Computed values

r2SCAN meta-GGA run on rhombohedral Cs₂AgCr₃F₁₂ in #166 finished: highest spin magnetic moment among all atomic sites = 2.860 μ_B
HSE06@PBE run on Mg₂PbBr₆, 2D sheet finished: electron affinity (EA) = 3.13 eV
WC run on PNbS5 in Pm (remark: doubtful: it includes the strain energy of another functional's geometry) finished: formation energy per atom = -0.37 eV/atom
rigid-ion Morse (force field) run on trigonal MgZnO₂ in #156, (0001) biaxial strain, ε = +1.6% finished: strain energy Es = 2.453 meV/atom, half-trace of the in-plane stress tensor (compression negative) = 1.857 GPa
DFT (PBE) run on monoclinic PdCoB₂ in #11 finished: theoretical electronic band gap = 0.00 eV
DFT-LDA run on cubic PbSiO₃ in #221 finished: cell volume per atom = 9.9 Å^3/atom [measured: PbSiO3 (P2/c): volume = 14.93 Å³/atom (diffraction)]
SevenNet-0 (machine-learned potential) run on berlinite (AlPO₄) finished: cell volume per atom = 13.8 Å^3/atom [measured: volume = 12.86 Å³/atom (diffraction)]
PBE+D3(BJ) run on monoclinic Ga₃TeSe₂ in #8, (001) biaxial strain, ε = -1.2% finished: directional harmonic mean hole mass ⟨1/mh*⟩⁻¹ = 0.168 m_e, strain energy Es = 1.903 meV/atom, half-trace of the in-plane stress tensor (compression negative) = -0.859 GPa
DFT (PBE) run on Ho2VMn5B2 in P4/mbm (remark: 4f levels left out) finished: theoretical gap between occupied and unoccupied bands at the sampled k-points (may overestimate the band gap, reported as 0 below 0.1 eV) = 0.00 eV
MACE-MPA-0 (machine-learned potential) run on tetragonal Ca₂ZrPbO₆ in #123 (remark: without LO-TO splitting) finished: highest optical phonon frequency at Γ = 748 1/cm
r2SCAN meta-GGA run on rhombohedral W₂CSi in #166, under 3 GPa finished: DOS within ~0.2 eV of EF = 0.498 states/eV per atom, Fermi-surface average of vF = 5.327 10⁵ m/s
DFT (PBEsol) run on trigonal Sn₃S₂Se in #164, ε_[112̄0] = -0.5%, uniaxial finished: strain energy Es = 0.126 meV/atom, longitudinal stress in uniaxial tension (+) or compression (−) = -0.305 GPa
r2SCAN meta-GGA run on monoclinic PdNi₃GeSi₃ in #6, (100) biaxial strain, ε = +2% finished: longest Ge bond length in the first coordination shell = 2.734 Å, strain along the (100) plane normal = -1.625 %
DFT (PBEsol) run on cubic TiSiO₄ in #216, under 2 GPa (remark: without LO-TO splitting) finished: highest optical phonon frequency at Γ = 1097 1/cm
optB86b-vdW run on monoclinic Ta₂O₄S in #12 (remark: doubtful: it includes the strain energy of another functional's geometry) finished: formation energy per atom = -2.30 eV/atom
DFT (PBEsol) run on HfTiGe2 in Amm2, +3% biaxial strain in the (001) plane finished: longest Ti bond length in the first coordination shell = 3.012 Å, strain along the (001) plane normal = -4.076 %
r2SCAN meta-GGA run on B11 ZrAg finished: cell volume per atom = 20.0 Å^3/atom [measured: volume = 19.85 Å³/atom (diffraction)]
r2SCAN meta-GGA run on rock salt YS in #225, under 2 GPa finished: DOS within ~0.2 eV of EF = 0.410 states/eV per atom, Fermi-surface average of vF = 9.533 10⁵ m/s, direction-averaged Drude plasma frequency = 7.197 eV, direction-averaged ρλ = 9.662 10⁻¹⁶ Ω m²
DFT (PBEsol) run on rock salt CsCl finished: theoretical electronic band gap = 4.88 eV [measured: CsCl (Pm-3m): band gap = 8.3 eV]
r2SCAN meta-GGA run on CdI2-type HfS₂, sheared by +2.25% between the [11̄00] and [112̄0] axes finished: theoretical min. direct gap = 2.091 eV
PET-OMAD-S (machine-learned potential) run on monoclinic CaMgZn₄As₄ in #10 (remark: without LO-TO splitting) finished: highest optical phonon frequency at Γ = 237 1/cm
SevenNet-l3i5+D3(BJ) (machine-learned potential) run on HfO2 in P42/nmc finished: arithmetic mean of the Voigt and Reuss shear moduli = 67.25 GPa, E_VRH = 179.9 GPa, structural energy difference relative to the Pca21 form = 27.19 meV/atom, Hill-averaged Poisson ratio = 0.337 [measured: HfO2 (P21/c): shear modulus = 109.2 GPa (powder, sonic resonance at room temperature); HfO2 (monoclinic, P21/c): Young's modulus = 240 GPa (298 K); HfO2 (phase not stated): Poisson's ratio = 0.25 (bulk value)]
DFT-LDA run on cubic Na₃OCl in #221, (111) biaxial strain, ε = -2% finished: average electron effective mass = 0.36 m_e
optB86b-vdW run on W2CoPt in Pmm2 finished: DOS within ~0.2 eV of EF = 0.588 states/eV per atom, Fermi-surface average of vF = 4.394 10⁵ m/s
HSE06@PBE run on Mg2ZnCl6, sheet finished: theoretical electronic band gap = 6.23 eV
DFT-LDA run on tetragonal HfSiO₄ in #109, under 15 GPa finished: cell volume per atom = 9.4 Å^3/atom [measured: HfSiO4 (I41/amd) at ambient pressure: volume = 10.73 Å³/atom (diffraction)]
DFT (PBEsol) run on rhombohedral TeO₃ in #167 (remark: without LO-TO splitting) finished: highest optical phonon frequency at Γ = 797 1/cm
MACE-MPA-0 (machine-learned potential) run on L12 AuPd₃ finished: formation energy per atom = -0.05 eV/atom
DFT (PBE) run on tetragonal HfNbCN in #123 finished: DOS within ~0.2 eV of EF = 0.344 states/eV per atom, Fermi-surface average of vF = 8.218 10⁵ m/s
PET-MAD-S 1.6+D3(BJ) (machine-learned potential) run on hexagonal WMoO₄ in #187, ε_[11̄00] = -1%, uniaxial finished: strain energy Es = 1.468 meV/atom, longitudinal stress in uniaxial tension (+) or compression (−) = -4.397 GPa
revPBE run on hexagonal K₃Bi in #194, using the K₃Sb cell parameters (remark: without LO-TO splitting) finished: highest optical phonon frequency at Γ = 133 1/cm
PBE+D3(BJ) run on orthorhombic HAlO₂ in #36, (010) biaxial strain, ε = -0.8% finished: cell parameter a = 2.852 Å, cell parameter along the b axis = 11.98 Å, cell length c = 3.691 Å, density ρ = 3.160 g/cc, average nearest-neighbour interatomic distance = 1.444 Å, shortest O–neighbor distance in the first coordination shell = 1.013 Å [measured: HAlO2 (Cmc21): a = 2.876, b = 12.24, c = 3.709 Å (diffraction, on the paper's own axes); unstrained HAlO2 (diaspore, Pnma): density = 3.378 g/cm³ (298 K, X-ray density)]